## monoclinic CrRh₂Te₄(20-1) slab in C2/m, #12, slab: large
learned potential, on a structure that it relaxed and DFT didn't results
E_ads(H) from an ML potential on its own relaxed geometry without DFT relaxation: -0.05 eV
E_ads(O) from an ML potential on its own relaxed geometry without DFT relaxation: 1.49 eV
adsorption energy of H relative to that of O from a machine-learned potential, on a structure relaxed with that potential rather than DFT: -1.54 eV

## rhombohedral Cu₂H₂O₆S₂Se₂Y₅ in R-3m, #166, element: Se
r²SCAN, initial state alone results
mean Se 3d5/2 core-electron binding energy (CEBE) neglecting final-state effects: 53.19 eV
initial-state ΔE_B of Se 3d5/2 (max − min over sites): 0.00 eV

## rhombohedral AgAl₂AuO₄(10-14) slab in R-3m, #166
r²SCAN results
ionisation energy: 4.44 eV

## hexagonal B₃C₁₃Cs₂ in P6/mmm, #191
r²SCAN results
magnetization M: 0.00 μB per atom

## triclinic zinc molybdate in P-1, #2
r²SCAN results
computed min. direct gap: 3.97 eV
measured: optical gap = 3.96 eV (roughly, as the cut-off of a 2 mm thickness, at an unstated temperature, by optical transmission, on a single crystal)

## orthorhombic Al₃SbTe₃ in Pmn2₁, #31
derived from HSE06, and from the study of doping limits (r²SCAN+rVV10, against HSE06's band edges) results
separation of the n-type and p-type Fermi-level pinning energies: 0.70 eV

## triclinic HgIn₆Te₄(11-2) slab in P-1, #2
r²SCAN+rVV10 results
specific surface energy: 0.37 J m-2

## CsTi8Sb9 in P-6m2
r²SCAN+rVV10 results
magnetization M: 0.00 μB per atom

## rhombohedral Cd₃Cl₂S₂ in R-3m, #166
r²SCAN+rVV10 results
computed band gap: 1.73 eV

## tetragonal Al₂Rh in I4/mmm, #139
r²SCAN results
shear modulus G: 54 GPa
elastic modulus: 147 GPa

## tetragonal AgFO₂Ti in I4/mcm, #140
a fit to the RPA's screening (on r²SCAN's bands) results
screening wavenumber: 1.44 Å⁻¹

## rock-salt ZnS in Fm-3m
G0W0 from r²SCAN results
computed difference between the direct and fundamental G0W0 band gaps without excitonic effects: 2.63 eV